mBJ gives potassium sodium yttrium chloride (KNa2YCl6) in R3, #146 (-1.5% biaxial strain in the (0001) plane) a theoretical band gap of 6.47 eV.
OFR2 gives intermetallic Co2CuAl4 in I4/mmm, #139 a volume of 13.2 Å³/atom.
rev-vdW-DF2 gives P8Se11S in P1, #1 (remark: doubtful) a hole mass (harmonic mean over directions) of 0.857 m_e.
r²SCAN predicts that intermetallic PuCo2 in Fd-3m, #227 (remark: doubtful) has a volume of 14.7 Å³/atom. In the lab, it shows a volume of 14.55 Å³/atom (diffraction).
PBEsol predicts that cadmium aluminum gallium selenide (Cd2Al3GaSe8) in C2, #5 has a hole mass (harmonic mean over directions) of 0.387 m_e.
r²SCAN gives intermetallic Pd6AuCu2Sn3 in Pmmm, #47 (-2.25% biaxial strain in the (010) plane) (remark: without LO-TO splitting) a highest zone-center phonon of 207 cm-1.
r²SCAN+D3(BJ) predicts that C6H3I3 in P212121 (at 4.5 GPa) has a lowest optical phonon at the zone centre (negative if imaginary) of 34.06 cm⁻¹.
AM05+SOC gives iron cobalt germanide (Fe2Co3Ge) in P-3m1, #164 a density of states within about 0.2 eV of the Fermi level of 0.892 states/eV per atom, a largest spin moment on one atom of 2.722 μB and a largest orbital moment on one atom, in size of 0.063 μB.
PET-OMat-S (machine-learned potential) predicts that hafnium niobium nitride (Hf2Nb3N4) in P-3m1, #164 has an elastic constant C11 of 407.6 GPa, an elastic constant C12 of 153.2 GPa, an elastic constant C13 of 178.8 GPa, an elastic constant C33 of 363.6 GPa and an elastic constant C44 of -13.29 GPa.
PBEsol predicts that Cd4S2SeTe in C2, #5 has a volume of 27.8 Å³/atom.
MACE-MPA-0 (machine-learned potential) predicts that intermetallic Hf2ZnAl in Pmmm, #47 has a volume of 18.3 Å³/atom.
rev-vdW-DF2 predicts that HfNbSe2Te2 in C2/m has a formation energy of -0.84 eV/atom.
r²SCAN predicts that intermetallic TiNbPt3Al3 in Pmm2, #25 has a density of states within about 0.2 eV of the Fermi level of 0.570 states/eV per atom.
HSE06 gives Zn5MgSiO8 in Immm, #71 (on the lattice of Zn5CdSiO8) an onset of strong absorption (10 per μm) of 4.904 eV, a reflectance at 589 nm of 9.639 %, a refractive index at 589 nm of 1.901, an extinction coefficient at 589 nm of 0.000, a refractive index at 193 nm of 2.180 and an extinction coefficient at 193 nm of 0.458.
r²SCAN predicts that MoNb2SiGe5 in C2, #5 has a density of states within about 0.2 eV of the Fermi level of 0.332 states/eV per atom, a shear modulus (Hill average) of 125.9 GPa, a Young's modulus (Hill average) of 301.3 GPa, a Poisson's ratio (Hill average) of 0.197, a longitudinal speed of sound in a polycrystal of 6.456 km/s and a transverse speed of sound in a polycrystal of 3.966 km/s.
PBEsol gives Ta2Cr2AlC3 in P63/mmc (-0.5% biaxial strain in the (0001) plane) a lattice constant a of 3.009 Å, a lattice constant c of 22.76 Å, a density of 9.841 g/cm³, a mean distance to the nearest neighbour of 2.142 Å, a shortest distance from C to its first shell of neighbours of 1.956 Å and a longest distance from C to its first shell of neighbours of 2.206 Å.